DFT results

With r2SCAN+rVV10, we obtain for CaMoO3 (space group Pbcm) an average volume per atom of 11.8 Å³/atom. Experimentally, CaMoO3 (Pnma) has a volume of 11.84 Å³/atom (diffraction).